Crystal  Symmetry  System  Method  V/N [Å³/atom]  experiment
10H-SiC  P3m1  +2.4% (0001) biaxial strain  MEAM (force field)  10.8  unstrained SiC (P3m1): volume 10.34 Å³/atom (diffraction)
monoclinic TiW₂HfSi₄  Pm  +0.5% (001) biaxial strain  SevenNet-0 (machine-learned potential)  15.1  -
CuPt-ordered GaInP₂  -  -  MACE-MPA-0+D3(BJ) (machine-learned potential)  23.1  -
tetragonal CrLa₂O₆  I4̄2m  -  PET-OMat-S (machine-learned potential)  16.0  CrLa2O6 (C2/c): volume 14.26 Å³/atom (diffraction)
trigonal Cu₇MgS₆Se₂  P3m1  -  GGA-PBEsol  18.2  -
trigonal Hf₂GeO₆  P3̄m1  -  GGA-PBEsol  10.1  -
YAlN2  P3m1  -  LDA  13.8  -
tetragonal TaZr₄C₅  I4/mmm  +1.6% [100] uniaxial strain  SevenNet-0 (machine-learned potential)  12.8  -